Simulation summary

ZnGeN2 (space group P3m1) by PBE => mean atomic volume 12 A^3/atom [observed: ZnGeN2 (Pna21): volume 11.40 Å³/atom (diffraction)]
ScInGa2O6 (space group R3), +2.4% biaxial strain in the (0001) plane by PBEsol => strain perpendicular to the (0001) plane -2.073 %
Na2GaBC2 (space group P-6m2, No. 187) by PET-MAD-S 1.6 (machine-learned potential) => ΔEf 0.3 eV/atom
δ2-MoN by PBE => mean atomic volume 10 A^3/atom [observed: MoN (P63mc): volume 10.01 Å³/atom (diffraction)]
LiPd4PBi2 (space group P4/mmm, No. 123) by MACE-MPA-0 (machine-learned potential) (remark: without LO-TO splitting) => highest Γ-point phonon frequency 283 1/cm
CuSe (space group P63/mmc), started as NiAs type by PBE => density 6.840 g/cm^3, mean nearest-neighbour (NN) spacing 2.603 angstrom, cell length a 3.873 angstrom, c-axis length 5.327 angstrom, shortest distance between copper and a neighbouring atom 2.603 angstrom [observed: CuSe (klockmannite (α), P63/mmc): density 5.99 g/cm³]
LaYAl2O6 (space group P4/mmm, No. 123) by LDA (remark: doubtful: it includes the strain energy of another functional's geometry) => ΔEf -3.7 eV/atom
YP2 (space group P6/mmm, No. 191) by PBE (remark: doubtful: it includes the strain energy of another functional's geometry) => ΔEf -0.7 eV/atom